We ran PBEsol on cobalt hafnium zirconium silicide (Co₄HfZrSi₄) (Cmmm) and found that its DOS within ~0.4 eV of EF is 0.565 states/eV per atom, its arithmetic mean of the Voigt and Reuss shear moduli is 116.5 GPa, its VRH-averaged elastic modulus E is 293.5 GPa, its highest Γ-point phonon frequency of the simulation cell is 525.2 cm⁻¹, its mixing energy relative to Co₂HfSi₂ and Co₂ZrSi₂ in the I4/mmm structure is 0.275 meV/atom and its Poisson's ratio (Voigt–Reuss–Hill average) is 0.260. We ran PBEsol on rock-salt CaTe (Fm-3m) (+1% biaxial strain in the (001) plane) and found that its compression modulus is 38 GPa. As measured, CaTe (Fm-3m) has a bulk modulus of 41.8 GPa (high-pressure X-ray diffraction). When C (Fd3̄m) (at 8 GPa) is calculated with HSE06@PBE, the calculated bandgap is 5.3 eV. When C (diamond, Fd-3m) at ambient pressure is measured, the band gap is 5.3 eV (300 K). We ran GW (G0W0 from PBE) on GeSi₃ (P4̄m2) and found that its calculated bandgap is 0.9 eV. We ran GW (G0W0 from PBE) on CuAu-ordered Ga₂PAs (+2.25% biaxial strain in the (001) plane, other dimensions held) and found that its calculated bandgap is 1.4 eV. When unstrained Ga2PAs (alloy, F-43m) is measured, the band gap is 2.0 eV (300 K). When indium aluminum antimonide (InAlSb₂) (P4̄m2) (-2.25% biaxial strain in the (001) plane) is calculated with r2SCAN+D4, the strain energy Es is 7.986 meV/atom and the average in-plane normal stress (+ tensile, − compressive) is -1.822 GPa. We ran MACE-MPA-0 (machine-learned potential) on lanthanum iridium silicide (LaIrSi₃) (I4mm) and found that its formation energy is -0.9 eV atom⁻¹. We ran GW (G0W0 from LDA) on zinc-blende BP and found that its calculated direct band gap is 4.298 eV. Measurements on BP (F-43m) find a smallest direct gap of 4.25 eV (film, photo- and electroreflectance). When AlB₂N₃ (I4̄m2) is calculated with PET-MAD-S 1.6 (machine-learned potential), the arithmetic mean of the Voigt and Reuss shear moduli is 230.1 GPa, the VRH-averaged elastic modulus E is 548.7 GPa, the elastic stiffness constant C11 is 670.8 GPa, the elastic stiffness constant C12 is 36.77 GPa, the elastic stiffness constant C13 is 164.1 GPa and the elastic stiffness constant C33 is 606.8 GPa. We ran PBEsol on B2 ScRu (Pm3̄m) and found that its DOS within ~0.2 eV of EF is 0.926 states/eV per atom, its unscreened plasma energy averaged over polarisation directions is 7.547 eV and its ⟨ρλ⟩ (orientational average) is 6.200 10⁻¹⁶ Ω m². When Ga₂PBi (I4̄2d) is calculated with PBEsol, the elastic stiffness constant C44 is 44.24 GPa, the Poisson's ratio (Voigt–Reuss–Hill average) is 0.257, the aggregate compressional wave velocity VP is 4.085 km s⁻¹, the transverse elastic wave velocity in the polycrystal is 2.337 km s⁻¹ and the θD from the mean sound velocity is 264.2 K. We ran optB88-vdW on kotulskite (PdTe) (P63/mmc) (-1.2% uniaxial strain along [0001]) and found that its DOS within ~0.2 eV of EF is 0.533 states/eV per atom, its average vF is 5.548 10⁵ m/s, its strain energy Es is 0.885 meV/atom and its σ_uniaxial (tensile > 0) is -1.051 GPa. When WMoCAl (P3m1) is calculated with PBEsol, the compression modulus is 238 GPa. When Ba (Im-3m) (-2.4% uniaxial strain along [111]) is calculated with optB86b-vdW, the atomic volume is 57 Å3/atom. Experiment gives unstrained Ba (Im-3m) a volume of 62.50 Å³/atom (5 K, diffraction). When Ti₂CN (P6̄m2) is calculated with PBEsol, the electron-phonon resistivity at 300 K is 18 μΩ·cm. When gallium aluminum phosphide (GaAl₂P₃) (I4̄m2) is calculated with PBEsol, the atomic volume is 20 Å3/atom.